Computed values

At the PBEsol level, Ga₂Fe₃(112̄0) in R3̄m (8.1 Å thick) shows a magnetic moment of 1.33 μB/atom.
According to r2SCAN, CsTl2H3F6 in C2/m has an enthalpy of mixing ΔH_mix from the R3̄m end members CsHF₂ and TlHF₂ of -0.427 meV per atom.
At the r2SCAN level, NiVGe(110) in P2₁/m (11.3 Å thick) shows a near-Fermi-level density of states (DOS, window half-width ≈ 0.2 eV) of 0.790 states/eV per atom.
According to HSE06, SnLa₂BaO₆(001) in P2₁/c (8.7 Å thick) has a theoretical bandgap of 3.77 eV.
At the evGW0@r2SCAN level, a neutral V_Pb center (site 1 of 2) in Ti₃Pb₂SrO₉ in Pm (30 atoms/cell) shows a theoretical highest occupied to lowest unoccupied eigenvalue gap of 1.773 eV.
According to PET-MAD-S 1.6 (machine-learned potential), a neutral Ge-on-Zn antisite (5-fold site) in Sr2Zn3Ga4Ge in P-4m2 (30-atom cell, from the pure elements) has a formation enthalpy of 0.10 eV.
According to LDA, a thin (101̄0)-oriented layer of Na₃Ba₃As₂Bi (thickness t ≈ 7 Å (ordered-cell indices), Ca substitution at the outermost Ba sites) has a theoretical direct band gap of 0.150 eV.
At the RS-DDH level, a neutral Cl interstitial in Rb2NaIrCl6 in I4/m (30-atom cell) shows a theoretical largest energy gap near the Fermi level of 2.539 eV, a theoretical highest occupied to lowest unoccupied eigenvalue gap of 1.276 eV, a net spin magnetization integrated over the cell of 1 μB and a largest atomic spin magnetic moment of 0.298 μB.
At the OFR2 level, a neutral Cr interstitial in AgCrTiS4 in P2/m (28-atom cell) (remark: doubtful: the moment doesn't fit the electron count, so bands are partly filled on this k-mesh) shows a net spin magnetization integrated over the cell of 16.25 μB and a largest atomic spin magnetic moment of 3.803 μB.
At the HSE06 level, a Hg_Ag center in Ag₂MgSiSSe₃ in Cm (site fraction 1/8) shows a theoretical largest energy gap near the Fermi level of 1.022 eV and a theoretical highest occupied to lowest unoccupied eigenvalue gap of 0.000 eV.
At the PBEsol+D3 level, a neutral Li_Au center in AuLi₂Ge in F4̄3m (32 atoms/cell) shows a near-Fermi-level density of states (DOS, window half-width ≈ 0.4 eV) of 0.253 states/eV per atom.
At the LDA level, a neutral V_Ru center (next to 8 Al, 1 Ni and 5 Ru) in Al₆Ni₂CoRu₃ in Amm2 (24-site supercell, all Δμ = 0 relative to the elemental phases) (remark: doubtful: it includes the strain energy of another functional's geometry) shows a formation enthalpy of 1.49 eV.
According to BEEF-vdW, Cu₃Ni(001) in Pmmn (17.2 Å thick) has a work function of 4.92 eV.
According to EAM (force field), Pt5Pd in P4/mmm has a V/N of 15.0 Å³/atom.
According to PET-OMat-S (machine-learned potential), AlTaTi₂C₂ in P3̄m1 has a c44 of 128.9 GPa and a Poisson's ratio from the Hill-averaged bulk and shear moduli of 0.206.
According to r2SCAN, Al₃B₂As₅(100) in I4̄m2 (7.4 Å thick) has a nearest-neighbor distance averaged over all atoms of 2.241 Å, a distance between the top and bottom atomic planes of the slab of 6.792 Å and a closest atom–atom distance of 2.011 Å.
According to TM, a neutral V_B center in Ga₄BP₅ in R3m (40 atoms/cell) (remark: doubtful: the moment doesn't fit the electron count, so bands are partly filled on this k-mesh) has a net spin magnetization integrated over the cell of 0.556 μB and a largest atomic spin magnetic moment of 0.063 μB.
According to PBEsol, Bi substituting for Sn (site 3 of 3) in SnSi3 in Pm (1 in 6) has a substitution energy of 0.77 eV.
At the PBEsol level, the (10-11) surface of HfCu2 in P6/mmm (15.6 Å film) shows a near-Fermi-level density of states (DOS, window half-width ≈ 0.2 eV) of 0.599 states/eV per atom.
According to HSE06, Cu₃Ni₂Pt(112̄0) in P6̄m2 (3.9 Å thick) (remark: doubtful: it includes the strain energy of another functional's geometry) has an E_surf of 1.32 J m⁻².
At the PBEsol level, CrZnLa₂O₆(112̄0) in R3̄ (8.3 Å thick) shows a magnetic moment of 0.20 μB/atom.
According to MACE-MPA-0 (machine-learned potential), Al₅Cu in Pmmm has a min. optical phonon freq. at Γ (imag. as negative) of 83.94 cm⁻¹.
At the DSH level, NbOBr3 in P-421m shows a theoretical largest energy gap near the Fermi level of 3.863 eV and a theoretical highest occupied to lowest unoccupied eigenvalue gap of 3.863 eV.
At the revM06 level, P substituting for Po in Ba2CdPoO6 in Fm-3m (1 in 4) shows a theoretical largest energy gap near the Fermi level of 1.596 eV, a theoretical highest occupied to lowest unoccupied eigenvalue gap of 0.000 eV, a net spin magnetization integrated over the cell of 1 μB and a largest atomic spin magnetic moment of 0.165 μB.
According to r2SCAN, the (001) surface of BaTeS3 in Pnma (16.5 Å film) has an E_surf of 0.29 J m⁻².
According to HSE06, Ag substituting for Cu in Pd4Cu in I4/mmm (1 in 5) has a substitution energy of 0.42 eV.
According to PBEsol, Sr2RuH6 in Fm-3m has a V/N of 11.8 Å³/atom. Experimentally, it has a volume of 12.19 Å³/atom (diffraction).
According to MEAM (force field), Cu₅Pd₄(110) in I4/mmm (11.3 Å thick) has an E_surf of 1.40 J m⁻².
At the r2SCAN+D3(BJ) level, a neutral v_O center (site 3 of 3) in VScP₂O₈ in C2/m (36 atoms/cell) shows a theoretical largest energy gap near the Fermi level of 0.869 eV and a theoretical highest occupied to lowest unoccupied eigenvalue gap of 0.869 eV.
At the r2SCAN level, a free-standing 2D crystal of PtHgCl₆ in C2/m (layer count 3) shows an electron affinity χ of 5.42 eV.
According to PBEsol, a C_B center in Cr23C6-type Fe₂₃B₆ (site fraction 1/6) (remark: doubtful) has a near-Fermi-level density of states (DOS, window half-width ≈ 0.4 eV) of 0.913 states/eV per atom and a net spin magnetization integrated over the cell of 46.8 μB.
At the LDA level, LiLaGe2 in Pnma shows a near-Fermi-level density of states (DOS, window half-width ≈ 0.4 eV) of 0.305 states/eV per atom.